Computed values

compound, space group, case, method, remark, volume [Å³ per atom], experiment
CoPtGeSi, P4mm, -, DFT-PBE, -, 14, -
trigonal Mn₂Cd₂AsPI₂, P3m1, 2/2 superlattice, MACE-MPA-0 (machine-learned potential), -, 26, -
zincblende magnesium monoxide, -, -, PET-MAD-S 1.6 (machine-learned potential), -, 12, MgO (Fm-3m): volume 9.34 Å³/atom (diffraction)
orthorhombic hafnium(IV) silicate (HfSiO₄), Cmmm, -, DFT-PBEsol, -, 10, HfSiO4 (I41/amd): volume 10.73 Å³/atom (diffraction)
tetragonal PdPt, P4/nmm, 2/2 superlattice, revPBE, -, 16, -
tetragonal Ga₃As₂Sb, I4̄m2, -, DFT-PBEsol, -, 25, -
rhombohedral Ni₃SeS, R32, 2/2 superlattice, PET-OMat-S (machine-learned potential), -, 14, -
tetragonal Sn₂GeSiO₈, I4̄, -, DFT-PBEsol, -, 10, -
hexagonal cesium cadmium tribromide (CsCdBr₃), P6₃/mmc, -, LAK, -, 35, "CsCdBr3 (P63mc): volume 34.87 Å³/atom (293 K, diffraction)"
tetragonal Li₂SrTaNbO₇, P4/mmm, 2/2 superlattice, AM05, -, 12, -
tetragonal molybdic anhydride (MoO₃), P4/nmm, -, DFT-PBEsol, -, 14, MoO3 (Pnma): volume 12.69 Å³/atom (diffraction)
tetragonal ordered Mg₀.₅Cd₀.₅Te, P4̄m2, -, PET-OMat-S (machine-learned potential), -, 35, -
orthorhombic Nb₂MoWS₂Se₆, Pmm2, 1/1 superlattice, rVV10, -, 21, -
tetragonal FeCo₂CSn, P4/mmm, -, DFT (LDA), doubtful, 11, -
cubic strontium titanium trioxide, Pm3̄m, -, DFT-r2SCAN, -, 12, volume 11.91 Å³/atom (diffraction)
alpha-CsSnI3, Pm-3m, -, DFT-PBE, -, 50, "CsSnI3 (Pnma): volume 43.59 Å³/atom (300 K, diffraction)"
cubic PtNiSi, F4̄3m, -, MACE-MPA-0 (machine-learned potential), -, 14, -
tetragonal Zr₂Ta₂C₂PN, P4/mmm, 1/1 superlattice, DFT-PBEsol, -, 13, -
orthorhombic LiAuPdO₂, Imm2, -, SevenNet-0 (machine-learned potential), -, 12, -
monoclinic AlInGa₂Sb₄, Pm, 3/3 superlattice, DFT-PBEsol, -, 30, -
FeCoPt2B4, Pm, -, DFT (LDA), -, 9, -
antiperovskite Y₃AlC, -, -, SevenNet-l3i5 (machine-learned potential), -, 23, -
CaLaBi, Cmm2, 2 + 2 superlattice, DFT-PBEsol, -, 33, -
hexagonal Ti₂Sn, P6₃/mmc, -, DFT-PBEsol, -, 18, volume 17.81 Å³/atom (diffraction)
vacancy-ordered double perovskite cesium chlorostannate, -, -, PET-OMat-S (machine-learned potential), -, 35, volume 30.78 Å³/atom (diffraction)
orthorhombic ordered Si₀.₅Ge₀.₅, Pmma, 2/2 superlattice, DFT-PBEsol, -, 21, -
trigonal ordered Zn₀.₅Cd₀.₅Te, P3m1, 3/3 superlattice, DFT-PBE, -, 33, -
hexagonal CsTaS₃, P6₃mc, -, DFT-PBEsol, -, 27, -
monoclinic Ti₂Zr₂SiGe, C2/m, 2/2 superlattice, DFT-PBEsol, -, 18, -
trigonal Pb₄C₂SnGe, P3m1, 1/1 superlattice, DFT-PBE, -, 26, -
trigonal Sb₂TaNbC₄, P3m1, 2/2 superlattice, r2SCAN+D3(BJ), -, 18, -
rocksalt chromium(III) nitride, -, -, DFT-PBEsol, not the ground state, 8, volume 8.92 Å³/atom (diffraction)